1. 3C-SiC (F-43m), (110) surface, 7.7 Å film, hydrogen-capped: DFT-r2SCAN calculated smallest valence-to-conduction band gap at the same k-point 2.588 eV; vs lab value: bulk SiC (cubic, F-43m): smallest direct gap 6.0 eV (300 K)
2. AlNbO4(010) surface (No. 30), 9.2 Å film: HSEsol calculated smallest valence-to-conduction band gap at the same k-point 4.302 eV
3. InS (No. 194), 2D sheet, 3 layers: PBE+D3(BJ) calculated smallest valence-to-conduction band gap at the same k-point 1.243 eV; vs lab value: bulk InS (orthorhombic, Pnnm): smallest direct gap 2.58 eV (single crystal, 10 K, optical absorption)
4. InGaTe2 (P63mc): HSE06@PBE calculated smallest valence-to-conduction band gap at the same k-point 0.834 eV
5. TiSnF8 (No. 65): GLLB-SC calculated smallest valence-to-conduction band gap at the same k-point 6.647 eV
6. HfSSe (No. 8): HSE06@PBE calculated smallest valence-to-conduction band gap at the same k-point 1.620 eV
7. In3P2Sb(100) surface (No. 119), 4.3 Å film: DFT-PBEsol calculated smallest valence-to-conduction band gap at the same k-point 1.010 eV
8. stishovite (SiO2) (No. 136), (001) face, 9.4 Å film: DFT-HSE06 calculated smallest valence-to-conduction band gap at the same k-point 4.428 eV; vs lab value: bulk SiO2 (P42/mnm): optical gap 8.75 eV (single crystal, 290 K, optical absorption threshold)
9. 1T-HfS2, 2D sheet, 2 layers: PBE0@PBE calculated smallest valence-to-conduction band gap at the same k-point 3.738 eV
10. chalcopyrite MgSiN2(110) surface (No. 122), 4.9 Å film: HSE06@PBE calculated smallest valence-to-conduction band gap at the same k-point 3.498 eV; vs lab value: MgSiN2 (Pna21): smallest direct gap 6.35 eV (film, optical transmittance)
11. CdI2-type GeI2 (No. 164): DFT (LDA) calculated smallest valence-to-conduction band gap at the same k-point 1.743 eV; vs lab value: band gap 2.59 eV (optical measurement)
12. InAl2As3 (No. 44): HSEsol calculated smallest valence-to-conduction band gap at the same k-point 1.601 eV
13. AlTaO4, thin film exposing the (001) face, about 10 Å thick: DFT-PBEsol calculated smallest valence-to-conduction band gap at the same k-point 2.975 eV
14. Al5GaN6(10-10) surface (No. 157), 4.7 Å film: HSE06@PBE calculated smallest valence-to-conduction band gap at the same k-point 3.161 eV
15. polar orthorhombic HfO2(100) surface (No. 29), 10.4 Å film: DFT-PBE calculated smallest valence-to-conduction band gap at the same k-point 4.260 eV; vs lab value: bulk HfO2 (monoclinic, P21/c): smallest direct gap 5.61 eV (powder, 300 K, diffuse reflectance)
16. beta-Ge3N4 (P63/m), (0001) surface, 4.6 Å film: DFT-PBE calculated smallest valence-to-conduction band gap at the same k-point 0.491 eV